Simulation summary

Task: estimate the r2SCAN+rVV10 result for PtTe8 (C2/m).
Answer: calculated direct band gap 0.30 eV and calculated E$_{gap}$ with SO coupling 0.06 eV

Task: estimate the DFT (r2SCAN) result for Hf$_{3}$Lu$_{6}$N$_{10}$ (C2/m).
Answer: calculated direct band gap 1.07 eV

Q: What does hybrid DFT (HSE06) give for MgO$_{4}$SiZn (R$\bar{3}$)?
A: The calculated direct band gap is 5.44 eV.

Task: estimate the hybrid DFT (HSE06) result for BaFeN$_{2}$ (Cmce).
Answer: calculated direct band gap 1.75 eV

Q: What does hybrid DFT (HSE06) give for trigonal HfMo$_{2}$O$_{8}$ (P$\bar{3}$m1)?
A: The calculated direct band gap is 4.97 eV, the calculated E$_{gap}$ with SO coupling is 4.82 eV, the density is 4.27 g/cm³ and the formation energy with respect to competing phases is -50 meV per atom.

Q: What does hybrid DFT (HSE06) give for KLiO (Cmce)?
A: The calculated direct band gap is 4.27 eV.

Task: estimate the hybrid DFT (HSE06) result for NaLiMg2Zn4Ga2O10 (P21).
Answer: calculated direct band gap 3.85 eV

Task: estimate the hybrid DFT (HSE06) result for GeSi$_{7}$ (Pbam).
Answer: calculated direct band gap 1.34 eV and calculated E$_{gap}$ with SO coupling 1.32 eV

Q: What does hybrid DFT (HSE06) give for MgO$_{6}$Ta$_{2}$ (P321)?
A: The calculated direct band gap is 5.17 eV and the calculated E$_{gap}$ with SO coupling is 5.12 eV.
Experiment gives MgO6Ta2 (P42/mnm) a band gap of 4.28 eV (absorption edge in optical transmission) and an optical gap of 4.28 eV (at an unstated temperature, from the absorption edge in transmission, on a single crystal).

Q: What does DFT (r2SCAN) give for hexagonal Al$_{2}$BaO$_{4}$ (P6$_{3}$)?
A: The calculated direct band gap is 4.81 eV.
In experiments on it, the optical gap is 6.5 eV (roughly, at 10 K, by ultraviolet excitation spectroscopy, on a powder).

Task: estimate the hybrid DFT (HSE06) result for LiSn2O3(OH)3 (Pnma).
Answer: calculated direct band gap 4.76 eV

Q: What does hybrid DFT (HSE06) give for Ba8O7(O2) (I4/mmm)?
A: The calculated direct band gap is 3.54 eV.

Q: What does hybrid DFT (HSE06) give for Cd5Sn3Ge2N10 (Pna21)?
A: The calculated direct band gap is 1.32 eV and the calculated E$_{gap}$ with SO coupling is 1.32 eV.

Task: estimate the DFT (r2SCAN) result for Ni(IO3)2 (P3).
Answer: calculated direct band gap 2.74 eV

Task: estimate the hybrid DFT (HSE06) result for Mn2Ga2S5 (P-3m1).
Answer: calculated direct band gap 1.79 eV
Experiment gives Mn2Ga2S5 (P-3m1) a smallest direct gap of 1.92 eV (powder, diffuse reflectance).

Q: What does hybrid DFT (HSE06) give for Ga$_{2}$MgTe$_{4}$ (R$\bar{3}$m)?
A: The calculated direct band gap is 0.65 eV and the calculated E$_{gap}$ with SO coupling is 0.36 eV.